{"formula": "Rb2Pd3Se4", "sg": "#70", "case": "+1% uniaxial strain along [010]", "experimental value": "Rb2Pd3Se4 (orthorhombic Fddd, layered kagome): a = 11.075, b = 27.094, c = 6.355 Å (powder XRD, on the paper's own axes)", "xc": "DFT (PBEsol)", "length of lattice vector a [angstrom]": 6.314, "cell parameter along the b axis [angstrom]": 11.19, "c [angstrom]": 26.93, "ρ [g cm⁻³]": 5.627, "mean nearest-neighbour distance [angstrom]": 2.709, "shortest Rb–neighbor distance in the first coordination shell [angstrom]": 3.607}
{"formula": "hafnon (hafnium silicate)", "experimental value": "a = 6.572, c = 5.963 Å (zircon), density = 7 g/cm³ (tetragonal, 298 K)", "xc": "DFT (PBE)", "length of lattice vector a [angstrom]": 6.646, "c [angstrom]": 6.014, "ρ [g cm⁻³]": 6.766, "mean nearest-neighbour distance [angstrom]": 1.722, "shortest Si–neighbor distance in the first coordination shell [angstrom]": 1.638, "distance from silicon to the furthest atom in its first coordination sphere [angstrom]": 1.638}
{"formula": "K2MgCrF7", "sg": "#74", "xc": "PBE+U", "length of lattice vector a [angstrom]": 7.563, "cell parameter along the b axis [angstrom]": 10.65, "c [angstrom]": 8.063}
{"formula": "cobalt chromite", "sg": "#216", "experimental value": "CoCr2O4 (spinel, Fd-3m): density = 5.24 g/cm³ (X-ray density)", "xc": "DFT (r2SCAN)", "length of lattice vector a [angstrom]": 8.338, "ρ [g cm⁻³]": 5.199, "mean nearest-neighbour distance [angstrom]": 1.974, "shortest Co–neighbor distance in the first coordination shell [angstrom]": 1.966, "distance from cobalt to the furthest atom in its first coordination sphere [angstrom]": 1.967}
{"formula": "NbW2Mo2Si10", "sg": "Fmmm", "case": "+0.8% biaxial strain in the (100) plane", "xc": "DFT (PBEsol)", "length of lattice vector a [angstrom]": 4.528, "cell parameter along the b axis [angstrom]": 7.950, "c [angstrom]": 22.86, "ρ [g cm⁻³]": 7.532, "mean nearest-neighbour distance [angstrom]": 2.618, "shortest Mo–neighbor distance in the first coordination shell [angstrom]": 2.617}
{"formula": "ScZnTlC2", "sg": "#115", "case": "at 10 GPa", "xc": "DFT (PBE)", "length of lattice vector a [angstrom]": 3.777, "c [angstrom]": 5.337, "ρ [g cm⁻³]": 7.389, "mean nearest-neighbour distance [angstrom]": 2.236, "shortest Sc–neighbor distance in the first coordination shell [angstrom]": 2.180, "distance from scandium to the furthest atom in its first coordination sphere [angstrom]": 2.180}
{"formula": "TiNb2MoN4", "sg": "#156", "case": "-0.5% biaxial strain in the (11-20) plane", "xc": "DFT (r2SCAN)", "length of lattice vector a [angstrom]": 2.899, "c [angstrom]": 11.27, "ρ [g cm⁻³]": 7.772, "mean nearest-neighbour distance [angstrom]": 2.169, "shortest Ti–neighbor distance in the first coordination shell [angstrom]": 2.144, "distance from titanium to the furthest atom in its first coordination sphere [angstrom]": 2.163}
{"formula": "WReTe4", "sg": "#187", "xc": "rev-vdW-DF2", "length of lattice vector a [angstrom]": 3.600, "c [angstrom]": 13.74, "ρ [g cm⁻³]": 9.482, "mean nearest-neighbour distance [angstrom]": 2.720, "shortest W–neighbor distance in the first coordination shell [angstrom]": 2.748, "distance from tungsten to the furthest atom in its first coordination sphere [angstrom]": 2.748}
{"formula": "2H-lead iodide", "case": "-0.75% biaxial strain in the (0001) plane", "experimental value": "unstrained PbI2 (CdI2 type (C6), P-3m1): a = 4.55 Å; unstrained PbI2 (P-3m1): density = 6.16 g/cm³ (specific gravity)", "xc": "PBE+D3(BJ)", "length of lattice vector a [angstrom]": 4.524, "c [angstrom]": 7.026, "ρ [g cm⁻³]": 6.146, "mean nearest-neighbour distance [angstrom]": 3.235, "shortest Pb–neighbor distance in the first coordination shell [angstrom]": 3.235, "distance from lead to the furthest atom in its first coordination sphere [angstrom]": 3.235}
{"formula": "PtNi2", "sg": "Immm", "case": "-3% uniaxial strain along [100]", "xc": "DFT (PBEsol)", "length of lattice vector a [angstrom]": 2.553, "cell parameter along the b axis [angstrom]": 3.621, "c [angstrom]": 7.755, "ρ [g cm⁻³]": 14.48, "mean nearest-neighbour distance [angstrom]": 2.542, "shortest Pt–neighbor distance in the first coordination shell [angstrom]": 2.553}
{"formula": "Sn2Sb2Te5", "sg": "R3m", "case": "+1% biaxial strain in the (0001) plane", "xc": "r2SCAN+rVV10", "length of lattice vector a [angstrom]": 4.384, "c [angstrom]": 54.23, "ρ [g cm⁻³]": 6.177, "mean nearest-neighbour distance [angstrom]": 3.024, "shortest Te–neighbor distance in the first coordination shell [angstrom]": 2.976, "distance from tellurium to the furthest atom in its first coordination sphere [angstrom]": 3.366}
{"formula": "AlB5N6", "sg": "#189", "xc": "PBE+D3(BJ)", "length of lattice vector a [angstrom]": 4.526, "c [angstrom]": 6.449, "ρ [g cm⁻³]": 2.396, "mean nearest-neighbour distance [angstrom]": 1.486}